First-principles data

Compound, Space group, System, Theory, Remark, Result, lab value
ordered NiGe0.25Si0.75, R3, (0001) in-plane biaxial strain of +1%, LDA (VWN), -, calculated band gap Eg 0.0 eV, -
RhZr, Pm-3m, -, vdW-DF-C09, -, volume per atom 17 Å³ per atom, volume = 17.89 Å³/atom (diffraction)
NaLiSiH6, F-43m, +1% uniaxial strain along [111], PBEsol+D3(BJ), -, strain energy -0.031 meV/atom; applied uniaxial stress (σ > 0 for tension) 0.577 GPa, -
PtW2, Fm-3m, -, DFT (r2SCAN), -, E_form 0.9 eV atom⁻¹, -
ordered WS1.25Se0.75, Cm, "Cm ordered phase, 25% dissimilar pairs", PBE+D3(BJ), -, calculated minimum vertical band gap 1.361 eV, -
InNa5S2Se2, P2_1, -1% axial strain in the [001] direction, DFT-PBEsol, -, distance from sodium to the furthest atom in its first coordination sphere 3.704 Å; mean ε_trans 0.431 %, -
NiRb2Te2, Immm, "under uniaxial strain of +2% in the [010] direction, other dimensions fixed", MACE-MPA-0 (machine-learned potential), -, strain energy 1.388 meV/atom; applied uniaxial stress (σ > 0 for tension) 0.633 GPa, -
anti-CdCl2-type Cs2O, -, (0001) in-plane biaxial strain of +1.2%, DFT-PBEsol, without LO-TO splitting, highest-frequency Γ mode without LO–TO splitting 280 1/cm, -
Co6PtNi, P-6m2, -1.6% uniaxial strain along [0001], DFT-PBEsol, -, volume per atom 11 Å³ per atom, -
C2Mn3Pr, P6/mmm, at the lattice parameters of PrRu3C2, DFT-PBE, -, degree of spin polarisation around EF 17.20 %; largest on-site spin moment 1.730 μB, -
γ-GaSe, R3m, +1.5% biaxial strain in the (0001) plane, GW (G0W0@PBE), -, calculated band gap Eg 1.3 eV, unstrained GaSe (R3m): band gap = 2.0 eV
LiSeSnTe, R3m, at the lattice parameters of AgSnTeSe, DFT-PBE, -, mean nearest-neighbour (NN) spacing 2.881 Å; average Li-site bond length (6 nearest neighbors) 2.914 Å, -
AsB3PSb, P3m1, -, PET-OMat-S (machine-learned potential), -, G_VRH 104.3 GPa; modulus of elasticity (Hill average) 243.3 GPa; stiffness matrix element C11 265.1 GPa; stiffness matrix element C12 52.47 GPa; stiffness matrix element C13 40.54 GPa; stiffness matrix element C33 297.7 GPa, -
fluorite-type O2Si, Fm-3m, -, DFT (r2SCAN), -, energy relative to the C2/c phase 1336 meV/atom, -
Pb2HfTiO6, Pmm2, -, LAK, doubtful, hole effective mass (harmonic mean over directions) 0.593 m0, -
Ru2TaTi, P4/mmm, -, DFT-PBEsol, -, E_form -0.5 eV atom⁻¹, -
AlCu, R-3m, "-3% biaxial strain in the (0001) plane, other dimensions held", MACE-MPA-0 (machine-learned potential), -, strain energy 21.13 meV/atom; average in-plane stress (tensile positive) -9.057 GPa, -
BaBiNaO6Ti, F-43m, -, MACE-MPA-0 (machine-learned potential), -, incompressibility 127 GPa, -
Ge2PdPt3Si2, Pm, -, DFT-PBE, -, electronic DOS in a window of about ±0.2 eV centered on the Fermi energy 0.257 states/eV per atom, -
CuInO, Cmme, -, DFT-PBEsol, -, cell parameter a 5.923 Å; lattice parameter b 8.527 Å; mass density 6.410 g/cm^3; mean nearest-neighbour (NN) spacing 1.988 Å, -
Bi2O2Se, I4/mmm, -, DFT-PBE, -, volume per atom 19 Å³ per atom, volume = 18.49 Å³/atom (diffraction)
Nb2S5, Cmmm, -, DFT-PBE, -, mass density 3.305 g/cm^3; mean nearest-neighbour (NN) spacing 2.397 Å; cell parameter a 4.926 Å; lattice parameter b 14.81 Å; lattice parameter c 4.768 Å; mean distance between the S site and its first-shell neighbors 2.434 Å, -
CsInCl4, P42/nmc, -, DFT-PBEsol, -, volume per atom 38 Å³ per atom, -
ordered W0.5Mo0.5S0.25Se1.75, P3m1, -, PET-MAD-S 1.6+D3(BJ) (machine-learned potential), -, volume per atom 20 Å³ per atom, -